Simulation summary

Within r2SCAN meta-GGA, Ba₂CaPbSe₄ [P2/m, No. 10] (remark: doubtful) is found to have a hole effective mass mh* harmonically averaged over directions of 0.617 mₑ. SrMn₂Sb₂ [P3̄m1, No. 164] (-2% biaxial strain in the (0001) plane) was studied in r2SCAN meta-GGA (remark: not the ground state; doubtful: it relaxed to a cell whose proportions differ from the given one's by over 8%; without LO-TO splitting), where its top zone-centre optical mode equals 184 cm-1. Within PBEsol+D3(BJ), ordered K₀.₂₅Rb₀.₇₅SrBi [I4mm, No. 107] is found to have a hole effective mass mh* harmonically averaged over directions of 0.863 mₑ. BeZnS2 [I-42d] was studied in PET-OMAD-S (machine-learned potential), where its arithmetic mean of the Voigt and Reuss shear moduli equals 46.73 GPa, its VRH-averaged elastic modulus E equals 118.2 GPa, its elastic constant C11 equals 127.4 GPa, its elastic constant C12 equals 64.40 GPa, its elastic constant C13 equals 62.42 GPa and its elastic constant C33 equals 120.5 GPa. Experimentally, In0.25Ga0.75N (alloy, P63mc) has a band gap of 2.55 eV (film, 105 nm, 295 K, optical transmission). ordered In₀.₂₅Ga₀.₇₅N [Pm, No. 6] was studied in evGW0@r2SCAN, where its calculated min. direct gap equals 2.299 eV. Within DFT-LDA, CuHg2GaTe3S [Cm] is found to have a volume per atom of 27.5 Å³/atom. Within HSE06 hybrid DFT, GaBP₂ [P4̄m2, No. 115] is found to have a volume per atom of 15.6 Å³/atom. Within DFT (PBEsol), MgTiCuPt [F4̄3m, No. 216] is found to have an enthalpy of formation of -0.52 eV atom⁻¹. Ta₄W [R3̄m, No. 166] (-4.5% uniaxial strain along [11-20], other dimensions held) was studied in r2SCAN+SOC, where its DOS within ~0.2 eV of EF equals 0.994 states/eV per atom, its E(ε) − E(0) equals 37.65 meV/atom and its σ_uniaxial (tensile > 0) equals -16.02 GPa. Within r2SCAN meta-GGA, Cu5Ge [R32] is found to have a lattice constant a of 4.455 Å, a lattice constant c of 12.57 Å, a ρ_calc of 8.998 g/cm³, an average nearest-neighbor distance ⟨dNN⟩ of 2.565 Å, a shortest Ge–neighbor distance in the first coordination shell of 2.570 Å and a d_max from Ge to its first coordination shell of 2.572 Å. Sn₂CGe [P3m1, No. 156] was studied in r2SCAN+SOC, where its volume per atom equals 22.0 Å³/atom. CuPdAu₇ [P312, No. 149] was studied in EAM (force field), where its volume per atom equals 16.2 Å³/atom. hexagonal La2O3 [P-3m1] (+5.4% shear strain between [1-100] and [0001]) was studied in PET-MAD-S 1.6 (machine-learned potential), where its E(ε) − E(0) equals 7.939 meV/atom and its shear stress equals 2.958 GPa. Within r2SCAN meta-GGA, Cd5PbSSe5 [R3] is found to have an effective mass of electrons of 0.22 mₑ. YRhPdIn [F-43m] was studied in DFT (PBEsol), where its DOS within ~0.2 eV of EF equals 0.675 states/eV per atom, its average electron speed at the Fermi level equals 4.796 10⁵ m/s, its ħω_p (directional average) equals 5.356 eV and its product of resistivity and electron mean free path, averaged over directions equals 9.896 10⁻¹⁶ Ω m². Within TM, Ti2IrAl3 [R-3m] is found to have a DOS within ~0.2 eV of EF of 0.715 states/eV per atom. Fe4HfSi3 [P4/mmm] (-2% biaxial strain in the (001) plane) was studied in SCAN, where its calculated bandgap equals 0.00 eV. Within DFT (PBEsol), TiW₂C₂ [Immm, No. 71] is found to have a volume per atom of 11.5 Å³/atom. Within SevenNet-l3i5 (machine-learned potential), Mg₃Nb₂ [R3̄m, No. 166] (remark: without LO-TO splitting) is found to have a top zone-centre optical mode of 228 cm-1. TiSTe [P3̄m1, No. 164] (-4.5% biaxial strain in the (0001) plane, other dimensions held) was studied in DFT-LDA, where its DOS within ~0.2 eV of EF equals 0.502 states/eV per atom, its E(ε) − E(0) equals 42.01 meV/atom and its mean in-plane stress σ∥ (positive = tensile) equals -8.025 GPa. Within DFT-LDA, LaAgSe2 [P2/m] is found to have a hole effective mass mh* harmonically averaged over directions of 0.437 mₑ. Within BEEF-vdW, ordered InGaTe₀.₅S₂.₅ [Cm, No. 8] is found to have a hole effective mass mh* harmonically averaged over directions of 0.378 mₑ and an energy relative to the composition-weighted average of InGaTe₃ and InGaS₃ in their Cmc21 forms of 13.13 meV/atom. BaSr₃SbBr₅ [Imm2, No. 44] was studied in DFT (PBEsol) (remark: without LO-TO splitting), where its top zone-centre optical mode equals 148 cm-1. Within SevenNet-0 (machine-learned potential), Ba₃SrNb₂O₉ [P3̄m1, No. 164] is found to have an enthalpy of formation of -2.88 eV atom⁻¹.